First-principles data

Q: What does PBEsol+D3 give for a C dopant on an As site in cubic As1 Li4 P3 Zn4 (space group P-43m, cubic) (1 out of 4) (remark: doubtful)?
A: The energy of substitution is 2.75 eV.

Q: What does GGA-PBE give for the (001) facet of baddeleyite (ZrO$_{2}$) (thickness t = 10.6 Å) (remark: doubtful: the cells may differ in a second way, such as a distortion that only some of them made, so their differences needn't come from the stated change)?
A: The ionization potential is 7.11 eV.

Q: What does GGA-PBEsol give for rhombohedral Cd1 Ir1 O6 Sr3 (space group R-3c, rhombohedral)?
A: The maximum local spin moment is 0.562 μ_B.

Q: What does GGA-PBEsol give for the (110) surface of Ru (space group Fm-3m) (9.3 Å film)?
A: The surface energy is 3.32 J/m^2.

Task: estimate the GGA-PBE result for Ni2GeSi (space group Pmn21).
Answer: volume per atom 13.0 Å^3/atom

Q: What does r²SCAN+rVV10 give for a two-dimensional structure of rhombohedral Br2 Ni1 (space group R-3m, rhombohedral) (2L)?
A: The total magnetic moment per atom is 0.67 Bohr magnetons per atom.

Q: What does revPBE+D3(BJ) give for a neutral Al vacancy (site 2 of 2) in InAl2Sb3 (space group P3m1) (24-atom cell, from the pure elements) (remark: doubtful: it includes the strain energy of another functional's geometry)?
A: The E$_{form}$ is 2.41 eV.

Q: What does DFT-LDA give for a two-dimensional structure of monoclinic Mo2 S6 W1 (space group Cm, monoclinic) (1L nanosheet)?
A: The electron affinity (EA) is 4.33 eV.

Q: What does optB86b-vdW give for a neutral O vacancy (next to 1 O, 1 Pb and 2 Ru) in PbRu3O8 (space group Cmmm) (24-atom cell)?
A: The density of states within about 0.4 eV of the Fermi energy is 0.679 states/eV per atom.

Q: What does PET-MAD-S 1.6 (machine-learned potential) give for BaSrSi12 (space group Amm2)?
A: The volume per atom is 19.6 Å^3/atom.

Q: What does r2SCAN meta-GGA give for the (10-10) surface of Al2InGa3Sb6 (space group P31m) (6.6 Å film)?
A: The electron affinity (EA) is 4.43 eV.

Q: What does MACE-MPA-0 (machine-learned potential) give for the (010) facet of orthorhombic Fe1 Ni1 Pd1 (space group Imm2, orthorhombic) (thickness t = 3.5 Å)?
A: The surface energy is 1.80 J/m^2.

Q: What does AM05 give for B2 RuAl?
A: The density of states within about 0.2 eV of the Fermi energy is 0.779 states/eV per atom and the average Fermi velocity is 5.651 10⁵ m/s.

Task: estimate the MACE-MPA-0 (machine-learned potential) result for a neutral vacancy on the Si sublattice (site 3 of 4) in monoclinic Ge3 Si7 (space group C2, monoclinic) (germanium-rich, 40 atoms/cell).
Answer: E$_{form}$ 2.36 eV

Q: What does GGA-PBEsol give for the (110) facet of tetragonal Pb2 S1 Se1 (space group P4/mmm, tetragonal) (thickness t = 9.2 Å)?
A: The calculated E$_{g}$^dir is 0.710 eV.
When bulk PbS0.5Se0.5 (alloy, Fm-3m) is measured, the band gap is 0.33 eV (300 K).

Task: estimate the r2SCAN meta-GGA result for tetragonal As2 Ca1 Co2 (space group I4/mmm, tetragonal).
Answer: density of states within about 0.2 eV of the Fermi energy 0.464 states/eV per atom, near-E$_{F}$ spin polarization 14.59 % and maximum local spin moment 0.815 μ_B
In experiments on As2 Ca1 Co2 (I4/mmm), the ordered moment is 0.37 μB (for Co, 10 K, saturation magnetisation).

Task: estimate the MACE-MPA-0 (machine-learned potential) result for orthorhombic Bi3 O4 Sc1 Se2 (space group Amm2, orthorhombic).
Answer: volume per atom 18.4 Å^3/atom

Task: estimate the SevenNet-l3i5+D3(BJ) (machine-learned potential) result for a neutral vacancy on the P sublattice (site 2 of 5) in monoclinic Al4 Ga1 P5 (space group Cm, monoclinic) (30-atom simulation cell, with respect to the elemental phases).
Answer: E$_{form}$ 3.27 eV

Task: estimate the r2SCAN meta-GGA result for C substituting for B in ScRh3B (space group Pm-3m) (12.5% C).
Answer: density of states within about 0.4 eV of the Fermi energy 0.484 states/eV per atom

Task: estimate the HSE06 hybrid DFT result for the (11-20) facet of rhombohedral Cd1 Hg1 Te2 (space group R3m, rhombohedral) (thickness t = 4.7 Å).
Answer: ionization potential 5.66 eV

Q: What does GGA-PBEsol give for the (010) surface of GaAl2Bi3 (space group Imm2) (13.5 Å film)?
A: The ionization potential is 4.26 eV.

Task: estimate the DFT-LDA result for the (0001) facet of hexagonal Rh3 W1 (space group P6$_{3}$/mmc, hexagonal) (thickness t = 8.7 Å).
Answer: density of states within about 0.2 eV of the Fermi energy 1.102 states/eV per atom

Task: estimate the SevenNet-l3i5 (machine-learned potential) result for monoclinic Nb1 Si8 Ti2 Zr1 (space group Cm, monoclinic).
Answer: heat of formation -0.58 eV per atom

Task: estimate the DFT-LDA result for the (001) facet of cubic Mn1 Se1 (space group Fm-3m, cubic) (thickness t = 7.7 Å) (remark: doubtful).
Answer: density of states within about 0.2 eV of the Fermi energy 0.809 states/eV per atom